At the WC level, orthorhombic FeCoPdNi (Pmmm, orthorhombic) shows an average volume per atom of 11.9 A^3/atom.

According to GGA-PBE, MnFe3 (P4/mmm) (remark: doubtful: it includes the strain energy of another functional's geometry) has a formation enthalpy of 0.09 eV/atom.

According to SevenNet-0 (machine-learned potential), monoclinic Pt2SSe3 (C2/m, monoclinic) (remark: doubtful: it includes the strain energy of another functional's geometry) has a relative energy vs. Pm ordering of -6.385 meV/atom.

At the GGA-PBE level, trigonal In2GaAsSb2 (P3m1, trigonal) (uniaxial [1-100] strain of +2%, laterally clamped) shows a wavenumber of the lowest-lying optical phonon at the Brillouin zone centre (negative if imaginary) of 33.92 cm-1.

According to r2SCAN+rVV10, rhombohedral antimony trisulfide (R-3m, rhombohedral) has an average volume per atom of 24.3 A^3/atom. When Sb2S3 (Pnma) is measured, the volume is 24.41 Å³/atom (diffraction).

At the optB88-vdW level, double perovskite Cs2CuBiCl6 (Fm-3m) (at 8 GPa) shows a mh* (harmonic average over directions) of 0.357 m_0.

At the GGA-PBE level, a sheet of VSnSe4 shows a magnetic moment per atom of 0.14 μ_B/atom.

According to GGA-PBE, an atomically thin sheet of Sb3GaSe2Te4 has a mh* (harmonic average over directions) of 0.528 m_0.

At the PBE0@PBE level, trigonal Sn3GeS2Se6 (P-3m1, trigonal) shows a calculated direct band gap of 1.665 eV.

According to GGA-PBE, InGa2N3 (Cm) (+2% biaxial strain in the (100) plane, other dimensions held) has a mean nearest-neighbour (NN) spacing of 2.026 Å, a d_min(N–first shell) of 1.976 Å and a maximum first-shell bond length around nitrogen of 2.241 Å.

At the MACE-MPA-0 (machine-learned potential) level, rhombohedral ZnSiSb2 (R3m, rhombohedral) shows a wavenumber of the lowest-lying optical phonon at the Brillouin zone centre (negative if imaginary) of 43.09 cm-1.

According to GGA-PBEsol, tetragonal BaAl2ZrO6 (P4/mmm, tetragonal) has an average volume per atom of 10.5 A^3/atom.

According to PET-OMat-S (machine-learned potential), L12 Ni3Ge (Pm-3m) (remark: without LO-TO splitting) has a highest-frequency Γ mode without LO–TO splitting of 287 cm-1.

According to PBE+D3(BJ), tetragonal GeSiC2 (I-42d, tetragonal) has an average volume per atom of 11.1 A^3/atom.

According to SevenNet-l3i5+D3(BJ) (machine-learned potential), tetragonal Li2TaNbO6 (P4mm, tetragonal) has a bulk elastic modulus of 130 GPa.

At the PBE+D3 level, AlN (F-43m) (remark: without LO-TO splitting) shows a highest-frequency Γ mode without LO–TO splitting of 650 cm-1. As measured, AlN (F-43m) has a highest zone-centre phonon of 646 cm⁻¹ (film, infrared spectroscopic ellipsometry).

According to AM05, hexagonal MoTi2C2Si (P-6m2, hexagonal) (remark: doubtful: the average over energy may be far from the value at the Fermi level itself, and can even change the other way) has a DOS within ~0.4 eV of EF of 0.426 states/eV per atom.

According to PET-OMat-S (machine-learned potential), CrReS4 (P2/m) has a bulk elastic modulus of 59 GPa.

According to RPBE+D3, 4H-silicon carbide (uniaxial strain ∥ [11-20]: +2%) has a wavenumber of the lowest-lying optical phonon at the Brillouin zone centre (negative if imaginary) of 189.7 cm-1.

According to LAK, trigonal Pb2SbAsTe5 (P3m1, trigonal) has a calculated direct band gap of 0.432 eV.

At the HSE06@PBE level, monoclinic Sn3S2Se (C2/m, monoclinic) (uniaxial [001] strain of +2%, laterally clamped) shows a calculated band gap of 0.73 eV.

According to GGA-PBEsol, orthorhombic MgPdO2 (Pmna, orthorhombic) (remark: doubtful: it includes the strain energy of another functional's geometry) has a formation enthalpy of -1.46 eV/atom.

At the LDA level, orthorhombic CaHf2O5 (Cmcm, orthorhombic) ((001) in-plane biaxial strain of +0.75%) shows an average volume per atom of 14.0 A^3/atom.

At the r²SCAN level, hexagonal Au3Cu3Sn2 (P-6m2, hexagonal) ((0001) biaxial strain, ε∥ = +2%, ε⊥ = 0) shows a mean nearest-neighbour (NN) spacing of 2.745 Å, a d_min(Cu–first shell) of 2.725 Å and a maximum first-shell bond length around copper of 3.137 Å.

At the GGA-PBEsol level, tetragonal cadmium fluoride (P4_2/mnm, tetragonal) shows a C44 of 18.66 GPa.

According to r²SCAN, Ag2AlInTe4 (I-4) (+0.8% biaxial strain in the (001) plane) has an energy difference ΔE with respect to the unstrained lattice of 0.533 meV/atom and a mean biaxial stress (tension positive) of 0.336 GPa.

At the LDA level, an atomically thin sheet of silicon shows a WF of 4.89 eV.

At the AM05 level, trigonal HfNbCr2Al2C2 (P3m1, trigonal) shows a DOS within ~0.2 eV of EF of 0.495 states/eV per atom.

At the PBE+U level, orthorhombic Ni2Sb3O7 (Cmc2_1, orthorhombic) shows a unit-cell edge length a of 19.18 Å, a length of lattice vector b of 5.705 Å and a c-axis lattice parameter of 5.883 Å.

At the GGA-PBE level, cubic BYNO (Fm-3m, cubic) ((110) in-plane biaxial strain of -1.5%) (remark: without LO-TO splitting) shows a highest-frequency Γ mode without LO–TO splitting of 798 cm-1. As measured, unstrained Ba2YNbO6 (Fm-3m) has a highest zone-centre phonon of 806 cm⁻¹ (powder, Raman).

At the MACE-MPA-0 (machine-learned potential) level, hexagonal Ta3AlC2 (P6_3/mmc, hexagonal) (uniaxial strain ∥ [0001]: -3%) shows an energy difference ΔE with respect to the unstrained lattice of 12.06 meV/atom and a uniaxial tensile stress (negative in compression) of -9.697 GPa.

According to GGA-PBE, Ni7Au (P4/mmm) (-4.5% biaxial strain in the (001) plane) has a strain perpendicular to the (001) plane of 5.671 %.